compound; symmetry; case; method; remark; result; measured
HfTiN; Pmn21; (100) surface, 4.7 Å film; PBEsol; -; DOS near EF (about ±0.2 eV) 0.995 states/eV per atom; -
beta-GaAlO₃; -; (100) slab, 17.7 Å film; PBEsol; -; theoretical band-gap energy 3.23 eV; GaAlO3 (alloy, R-3c): band gap = 6.45 eV (film, XPS energy-loss onset)
ZnCdMgTe₃; P3m1; V_Cd⁰, 24-atom cell; LDA; doubtful; "total magnetic moment per cell 0.203 μB; highest spin moment of any atom 0.037 μB"; -
VTi₂Zr₃C₆; C2/m; (010) slab, 4.8 Å film; PET-OMAD-S (machine-learned potential); -; specific surface energy 3.55 J/m²; -
rutile TiO2; P42/mnm; Nb substituting for Ti, 1 in 8; PET-OMAD-S (machine-learned potential); -; ΔE_sub 1.33 eV; -
ZnMg₂O₃; P3̄m1; (112̄0) slab, 6.0 Å film; rigid-ion Morse (force field); -; specific surface energy 1.97 J/m²; -
IrWO₄; Cmmm; (010) slab, 6.8 Å film; PBE; -; workfunction 5.58 eV; -
W₆C₅; C2/m; (110) slab, 13.1 Å film; r2SCAN; -; workfunction 4.23 eV; -
ZrMgLi₂O₄; I4̄m2; (100) slab, 10.5 Å film; PBEsol; -; specific surface energy 0.97 J/m²; -
CrNb₄N₅; I4/mmm; (110) slab, 8.6 Å film; r2SCAN; not the ground state; "DOS near EF (about ±0.2 eV) 0.363 states/eV per atom; degree of spin polarisation around EF 3.70 %; highest spin moment of any atom 2.543 μB"; -
GaAlIn₄Se₆; -; atomically thin sheet; PBEsol; -; ΔE_mix vs. isostructural 2D In₂GaSe₃ and 2D In₂AlSe₃ 0.507 meV per atom; -
AlY₂Si₂; Immm; -; PBE; -; DOS near EF (about ±0.2 eV) 0.485 states/eV per atom; -
SiP; -; Si_P⁰ (site 3 of 3) in a sheet, 36-atom cell; r2SCAN; -; "total magnetic moment per cell 1 μB; highest spin moment of any atom 0.233 μB"; -
alpha-WSi₂; -; Ta_W, under -0.5% of biaxial strain in the (001) plane, 1 in 9; PBEsol; -; ΔE_sub -0.16 eV; -
HfSiO₄; Cmmm; (010) slab, 9.8 Å film; PBE; -; theoretical band-gap energy 1.12 eV; bulk HfSiO4 (amorphous): band gap = 6.0 eV
Zn₃Li; P6₃/mmc; (0001) slab, 4.3 Å film; r2SCAN; -; workfunction 3.89 eV; -
PtHfSi₂; Pmn2₁; -; r2SCAN; -; DOS near EF (about ±0.2 eV) 0.269 states/eV per atom; -
YMnSi; P4/nmm; (100) surface, 5.8 Å film; PBEsol; -; magnetic moment 0.54 μ_B/atom; -
V₃NbO₈; C222; -; LDA; doubtful: the cell and its end members may not have kept one structure; enthalpy of mixing ΔH_mix from the I41/amd end members NbO₂ and VO₂ -9.228 meV per atom; -
WSSe; P-3m1; sheet, 3 layers; PBEsol; -; average electron effective mass 0.54 m_e; -
ordered GaTe₀.₅Se₀.₅; P3̄m1; atomically thin sheet, 1 layer; PBE+D3(BJ); -; average electron effective mass 0.16 m_e; -
Al₂Ga₃As₄Sb; R3m; -; PBEsol; -; E_form -0.27 eV per atom; -
PdNiAuAg; Cm; Cu substituting for Pd, 11.1% Cu; PBE; -; "total magnetic moment per cell 3.741 μB; highest spin moment of any atom 0.467 μB"; -
alpha-Cs₃Sb₂Cl₉; P321; V_Cs⁰ (site 2 of 2), 28-atom cell, from the pure elements; SevenNet-0+D3(BJ) (machine-learned potential); -; defect formation energy 3.94 eV; -